DFT results

| compound | space group | case | lab value | functional | average volume per atom [Å3/atom] |
|---|---|---|---|---|---|
| hcp cadmium metal | P6_3/mmc, hexagonal | - | volume = 21.59 Å³/atom (diffraction) | DFT-PBEsol | 21.0 |
| TiHfC | R3m, rhombohedral | - | - | rev-vdW-DF2 | 14.5 |
| Nb2ZrCN2 | P3m1 | - | - | r²SCAN+SOC | 11.4 |
| Au2S | Pn-3m | at 2 GPa | Au2S (Pn-3m) at ambient pressure: volume = 21.09 Å³/atom (diffraction) | DFT-PBE | 25.0 |
| B1 scandium antimonide | - | at 4.5 gigapascals | ScSb (Fm-3m) at ambient pressure: volume = 24.87 Å³/atom (diffraction) | DFT (LDA) | 22.4 |
| lanthanum(III) sulfide | P-3m1, trigonal | - | La2S3 (Pnma): volume = 25.78 Å³/atom (diffraction) | PW91 | 27.2 |
| hexagonal La2O2S | P-3m1 | - | volume = 19.70 Å³/atom (diffraction) | vdW-DF-cx | 19.5 |
| In | Im-3m | - | In (I4/mmm): volume = 26.14 Å³/atom (diffraction) | PET-OMAD-S (machine-learned potential) | 25.8 |
| YGa2N3 | I-4m2, tetragonal | - | - | DFT-PBEsol | 13.3 |
| rutile lead(IV) oxide | - | - | volume = 13.87 Å³/atom (diffraction) | DFT (LDA) | 13.7 |
| zinc-blende ZnS | F-43m | - | volume = 19.78 Å³/atom (diffraction) | DFT (LDA) | 18.7 |
| rock-salt lead(II) telluride | - | at 1 gigapascals | PbTe (Fm-3m) at ambient pressure: volume = 29.18 Å³/atom (diffraction) | DFT-PBEsol | 32.7 |
| AlB2-type magnesium diboride | - | uniaxial strain ∥ [11-20]: -0.5% | unstrained MgB2 (P6/mmm): volume = 9.68 Å³/atom (diffraction) | DFT (r2SCAN) | 9.5 |
| NaCl-type scandium monosulfide | - | - | volume = 17.23 Å³/atom (diffraction) | DFT (r2SCAN) | 17.7 |
| ZrO2 | P42/nmc | +3% biaxial strain in the (001) plane | unstrained ZrO2 (P42/nmc): volume = 11.16 Å³/atom (diffraction) | DFT-PBEsol | 11.7 |
| AlCu2Ru | P-3m1, trigonal | - | - | DFT-PBEsol | 12.7 |
| AuMgSb | F-43m, cubic | - | - | PET-OMAD-S (machine-learned potential) | 22.4 |
| CuPt3 | P-6m2, hexagonal | - | - | DFT-PBE | 14.9 |
| C15 lanthanum dialuminide | - | - | - | DFT-PBE | 22.5 |
| ordered Sr0.75Ca0.25O | Pm-3m, cubic | - | - | DFT (LDA) | 15.6 |
| CuAu-ordered Ga0.5In0.5Sb | P-4m2, tetragonal | - | - | TPSS | 32.6 |
| In2Ni | I4/mcm, tetragonal | - | - | DFT-PBEsol | 18.1 |
| Au3Cd | Pm-3m, cubic | - | Au3Cd (P4/mmm): volume = 17.46 Å³/atom (diffraction) | DFT-PBEsol | 17.5 |
| AlTa | P-3m1, trigonal | - | - | PET-OMAD-S (machine-learned potential) | 16.9 |
| ceria (cerium(IV) oxide) | Fm-3m, cubic | (001) biaxial strain, ε = -1.5% | unstrained CeO2 (Fm-3m): volume = 13.19 Å³/atom (295 K, diffraction) | WC | 12.9 |
| ordered SrSe0.25S0.75 | Pm-3m, cubic | - | - | DFT-PBEsol | 27.5 |
| Ba | Im-3m | -1.2% uniaxial strain along [111] | unstrained Ba (Im-3m): volume = 63.44 Å³/atom (300 K, diffraction) | PET-MAD-S 1.6 (machine-learned potential) | 62.3 |
| wurtzite CdS | P63mc | - | volume = 25.12 Å³/atom (diffraction) | DFT-PBEsol | 24.8 |
| rock-salt calcium telluride | - | (111) biaxial strain, ε = -2% | unstrained CaTe (Fm-3m): volume = 31.93 Å³/atom (diffraction) | DFT-PBEsol | 30.4 |
| rock-salt tantalum monocarbide | - | (001) biaxial strain, ε = +1.6% | unstrained TaC (Fm-3m): volume = 11.04 Å³/atom (diffraction) | DFT-PBE | 11.4 |
| SnCu2In | P-6m2, hexagonal | - | - | PET-OMat-S (machine-learned potential) | 19.2 |
| tetragonal yttrium dicarbide | - | at 12 gigapascals | YC2 (I4/mmm) at ambient pressure: volume = 13.95 Å³/atom (diffraction) | DFT-PBE | 12.7 |